Computed values

At the DFT (PBEsol) level, MnCo2Al2Ga2 (space group P4mm) (1 + 1 superlattice) shows a volume of 13 Å³ per atom.
At the DFT (PBEsol) level, CaCoAuGe2 (space group No. 119) shows a bulk modulus of 95 GPa.
At the DFT (r2SCAN) level, CoRuNiAl (space group P4/nmm) (1 + 1 superlattice) shows a density of states within about 0.4 eV of the Fermi level of 0.855 states/eV per atom, a spin polarisation near the Fermi level of -15.76 % and a largest spin moment on one atom of 1.430 μB.
At the DFT (r2SCAN) level, Zr2TaAu (space group No. 123) shows a volume of 20 Å³ per atom.
Experiment gives MoP (P-6m2) a band gap of 0 eV (a metal, no gap). According to AM05, WC-type molybdenum phosphide has a calculated band gap of 0.0 eV.
When MnCo2Al (Fm-3m) is measured, the saturation moment per atom is 0.99 μB (polycrystal, 5 K, SQUID magnetometry). According to WC, full-Heusler MnCo2Al has a net moment of 1.0 μB per atom.
At the hybrid DFT (HSE06) level, ordered Ba0.5Sr0.5O (space group No. 187) (3/3 SL) shows a volume of 19 Å³ per atom.
According to DFT (PBEsol), TiNb (space group Pmmn) has an energy of formation of 0.0 eV per atom.
According to GAM, Ti2W2S5Se3 (space group No. 8) (remark: doubtful: it includes the strain energy of another functional's geometry) has an energy of formation of -0.4 eV per atom.
According to RPA@PBEsol, Fe2Ga (space group No. 164) (remark: doubtful: it includes the strain energy of another functional's geometry) has an energy of formation of -0.1 eV per atom.
In the lab, Co2MnGa (Fm-3m) shows a saturation moment per atom of 1.01 μB (cubic Heusler). According to DFT (r2SCAN), Heusler Co2MnGa (space group No. 225) has a net moment of 1.1 μB per atom.
At the DFT (PBEsol) level, La2AgAuIn6 (space group No. 99) (1/1 SL) shows a volume of 25 Å³ per atom.